Formula	Space group	System	Theory	Remark	Result	measured
orthorhombic GeSi$_7$	Pmm2, no. 25	-	DFT-LDA	-	calculated largest gap near E$_F$ 0.374 eV; calculated energy of the lowest unoccupied state relative to the highest occupied state 0.374 eV	-
hexagonal IK$_3$Mo$_2$O$_7$	P6$_3$/mmc, no. 194	-	LAK	-	calculated largest gap near E$_F$ 3.155 eV; calculated energy of the lowest unoccupied state relative to the highest occupied state 3.155 eV	-
Ba2OTe	C2/m	neutral Te vacancy, under +0.75% of biaxial strain in the (11-20) plane (on the ordered crystal's own axes), 36-atom cell	HSE	-	calculated largest gap near E$_F$ 0.936 eV; calculated energy of the lowest unoccupied state relative to the highest occupied state 0.000 eV; total spin magnetic moment of the cell 2 μB; maximum local spin moment 0.019 μB	undoped Ba2OTe (P4/nmm): optical gap 3.0 eV (approximate value)
orthorhombic MgO$_2$Zn	Pmn2$_1$, no. 31	neutral Zn monovacancy (VZn), +0.8% equibiaxial strain in (001) ∥ {0001}_hex, supercell size: 32 atoms	GGA-PBEsol	-	calculated largest gap near E$_F$ 1.937 eV; calculated energy of the lowest unoccupied state relative to the highest occupied state 0.000 eV	Mg0.5Zn0.5O (alloy): band gap 4.5 eV (film, metastable solid solution)
HP3-S$_2$Si	-	neutral S monovacancy (VS), 30-atom supercell	HSE06@PBE	-	calculated largest gap near E$_F$ 3.859 eV; calculated energy of the lowest unoccupied state relative to the highest occupied state 3.859 eV	-
hexagonal MoSeTe	P$\bar{6}$m2, no. 187	-	HSE06@PBE	-	calculated largest gap near E$_F$ 0.953 eV; calculated energy of the lowest unoccupied state relative to the highest occupied state 0.953 eV	-
monoclinic AlGa$_3$In$_2$P$_6$	Cm, no. 8	-	GGA-PBEsol	-	calculated largest gap near E$_F$ 1.104 eV; calculated energy of the lowest unoccupied state relative to the highest occupied state 1.104 eV	-
monoclinic Al$_5$As$_3$InP$_3$	Cm, no. 8	-	DFT-LDA	-	calculated largest gap near E$_F$ 1.248 eV; calculated energy of the lowest unoccupied state relative to the highest occupied state 1.248 eV	-
orthorhombic Ge$_2$LiN$_3$	Cmc2$_1$, no. 36	C atom occupying a N lattice site (CN) (4-fold site), 1 in every 18 substituted	HSE06@PBE	doubtful	calculated largest gap near E$_F$ 2.014 eV	Ge2LiN3 (Cmc21): optical gap 3.9 eV (at room temperature, by diffuse reflectance, on a powder)
hexagonal WSi2	P6222	-	HSE	-	calculated largest gap near E$_F$ 0.504 eV; calculated energy of the lowest unoccupied state relative to the highest occupied state 0.504 eV	WSi2 (hexagonal, P6222): band gap 0.4 eV (film, resistivity vs temperature)
TeO2	P43212	neutral Te vacancy, 24-atom cell	GGA-PBEsol	-	calculated largest gap near E$_F$ 1.007 eV; calculated energy of the lowest unoccupied state relative to the highest occupied state 1.007 eV	undoped TeO2 (α, P41212): optical gap 3.75 eV
orthorhombic NaH$_2$AlCO$_5$	Imma, no. 74	-	DFT-LDA	-	calculated largest gap near E$_F$ 5.175 eV; calculated energy of the lowest unoccupied state relative to the highest occupied state 5.175 eV	-
ferroelectric LiO$_3$Ta	-	-	rev-vdW-DF2	-	calculated largest gap near E$_F$ 3.785 eV; calculated energy of the lowest unoccupied state relative to the highest occupied state 3.785 eV	band gap 4.53 eV (powder, diffuse reflectance)
monoclinic As$_3$Ga$_5$P$_2$	Cm, no. 8	-	r²SCAN	-	calculated largest gap near E$_F$ 1.399 eV; calculated energy of the lowest unoccupied state relative to the highest occupied state 1.399 eV	GaAs0.6P0.4 (alloy, F-43m): band gap 1.91 eV (300 K)
beta-N$_4$Si$_3$	-	neutral Si monovacancy (VSi), 28-atom supercell	HSEsol	-	calculated largest gap near E$_F$ 4.034 eV; calculated energy of the lowest unoccupied state relative to the highest occupied state 0.000 eV; total spin magnetic moment of the cell 2.001 μB; maximum local spin moment 0.777 μB	undoped N4Si3 (amorphous): band gap 5.0 eV (stoichiometric)
Se$_2$W	-	isolated sheet	HSE	-	calculated largest gap near E$_F$ 2.255 eV; calculated energy of the lowest unoccupied state relative to the highest occupied state 2.255 eV	-
trigonal CdTe$_2$Zn	P3m1, no. 156	-	DFT-LDA	-	calculated largest gap near E$_F$ 0.422 eV; calculated energy of the lowest unoccupied state relative to the highest occupied state 0.422 eV	-
Sc4GaN5	R-3m	-	r²SCAN	-	calculated largest gap near E$_F$ 0.770 eV; calculated energy of the lowest unoccupied state relative to the highest occupied state 0.770 eV	-
BaCaW2O8	I-4, No. 82	neutral Ca_W (site 2 of 2), 24-atom host supercell	HSE06@PBE	-	calculated largest gap near E$_F$ 5.234 eV; calculated energy of the lowest unoccupied state relative to the highest occupied state 5.234 eV	-
tetragonal AlLaO$_3$	I4/mcm, no. 140	-	GGA-PBE	-	calculated largest gap near E$_F$ 3.581 eV; calculated energy of the lowest unoccupied state relative to the highest occupied state 3.581 eV	AlLaO3 (perovskite): band gap 5.6 eV (d-state bandgap)
Na4BaS2I2	P4/mmm	-	GGA-PBE	-	calculated largest gap near E$_F$ 1.962 eV; calculated energy of the lowest unoccupied state relative to the highest occupied state 1.962 eV	-
monoclinic S$_4$SnZr	P2/m, no. 10	Se atom occupying a S lattice site (SeS) (next to 1 Sn and 2 Zr), 1 in every 16 substituted	HSEsol	-	calculated largest gap near E$_F$ 0.539 eV; calculated energy of the lowest unoccupied state relative to the highest occupied state 0.539 eV	-
rhombohedral Ni$_3$O$_4$Zn	R$\bar{3}$m, no. 166	Li atom occupying a Ni lattice site (LiNi), 1 in every 12 substituted	r²SCAN	-	calculated largest gap near E$_F$ 1.791 eV; calculated energy of the lowest unoccupied state relative to the highest occupied state 0.000 eV	-
rhombohedral In$_2$N$_8$Sc$_5$Y	R3m, no. 160	C atom occupying a N lattice site (CN) (site 7 of 8), 1 in every 24 substituted	HSE03	doubtful: the moment doesn't fit the electron count, so bands are partly filled on this k-mesh	calculated largest gap near E$_F$ 1.333 eV; calculated energy of the lowest unoccupied state relative to the highest occupied state 0.000 eV; total spin magnetic moment of the cell 0.556 μB; maximum local spin moment 0.218 μB	-